Compound	Space group	System	Theory	Remark	Result	measured
Cu₁₉O₁₀	No. 10	-	r2SCAN+U+rVV10	-	maximum local magnetic moment 0.58 μ_B; μ_0M 0.00 T; min(E_non-FM) − E_FM -6.6 meV per magnetic atom	-
MnHfW3O12	R-3	-	DFT-HSE06	-	ΔE_f -2.41 eV per atom	-
KCu16Be7Si8Te31Br	Cm	-	HSEsol	-	average volume per atom 25.0 A^3/atom	-
Be₄ZnS₅	No. 4	-	HISS	-	calculated HISS band gap 5.06 eV; calculated HISS minimum direct gap minus fundamental gap 0.33 eV	-
BiAsO₄	No. 11	-	DFT-r2SCAN	-	mean surface energy of the equilibrium morphology 0.45 J/m^2; area fraction of the dominant facet family in the Wulff shape 32 %; equilibrium crystal shape (ECS) flatness 1.21; elongation of the Wulff shape 1.27; degree of sphericity of the equilibrium crystal habit 0.85; ΔE_f (5 nm particle) -1.362 eV per atom	-
W₆GdLa₃O₂₄	No. 1	-	DFT-r2SCAN	the magnetic order is undecided	maximum local magnetic moment 6.86 μ_B; μ_0M 0.16 T; min(E_non-FM) − E_FM 0.0 meV per magnetic atom	-
RuSi₆₄	No. 215	-	DFT-HSE06	-	calculated energy gap 0.82 eV	-
Ca₃TeO₆	No. 163	-	DFT-r2SCAN	-	calculated E_g^dir 3.95 eV	-
Hf₈Ba₇CsN₁₆	No. 38	neutral N vacancy defect, N-rich regime	DFT-r2SCAN	-	E_form 0.31 eV	-
β-GeTe	-	-	r2SCAN+rVV10	-	ΔE_f -0.02 eV per atom	GeTe (R3m): formation enthalpy -33.4 kJ/mol (298 K)
Al₂YbO₄	No. 4	-	DFT-HSE06	with spin-orbit coupling	E_hull (compound itself excluded from the hull) 53 meV per atom	-
ordered Ba₀.₂₅Sr₀.₇₅Ag	No. 6	-	DFT-r2SCAN	-	ΔE_f -0.28 eV per atom	-
NbCsTeO₆	No. 91	-	DFT-r2SCAN	-	elastic shear modulus 91 GPa; tensile modulus 221 GPa	-
In₂Ba₂Se₅	No. 33	(011) surface	r2SCAN+rVV10	perhaps lowered by a distortion	surface energy 0.57 J/m^2	-
TiHf₈ScN₁₂	No. 2	(102̄) surface	DFT-r2SCAN	-	surface energy 1.87 J/m^2	-
La2NiHfO6	P21/c	(112) surface	r2SCAN+U	-	surface energy 1.29 J/m^2	-
SiP	No. 12	-	DFT-HSE06	-	calculated E_g^dir 2.30 eV; calculated density 2.07 g/cm3; E_hull (compound itself excluded from the hull) -66 meV per atom	SiP (Cmc21): band gap 1.71 eV, density 2.4 g/cm³ (powder)
ZrNi4Cd	F-43m	-	BEEF-vdW	-	average volume per atom 13.9 A^3/atom	-
YAgTe2	P-421m	(001) surface	DFT-r2SCAN	-	surface energy 0.37 J/m^2	-
CaBa₂H₆	No. 64	-	r2SCAN+rVV10	-	calculated density 3.18 g/cm3; E_hull (compound itself excluded from the hull) 92 meV per atom; crystal binding energy relative to isolated atoms 2.88 eV per atom	-
Co₅Hf	No. 216	-	DFT-r2SCAN	-	calculated density 10.49 g/cm3; E_hull (compound itself excluded from the hull) 45 meV per atom; crystal binding energy relative to isolated atoms 5.12 eV per atom; N(E_F) 0.97 per eV per atom	-
Al₄ThC₄	No. 87	-	DFT-r2SCAN	-	calculated density 5.73 g/cm3; E_hull (compound itself excluded from the hull) -29 meV per atom; crystal binding energy relative to isolated atoms 5.98 eV per atom	-
NbTi₃LaN₅	No. 59	-	DFT-r2SCAN	-	average volume per atom 11.3 A^3/atom	-
Sn₄Pt₈Hf₇Sb₄	No. 119	-	r2SCAN+rVV10	-	magnetic moment 0.00 μB/atom	-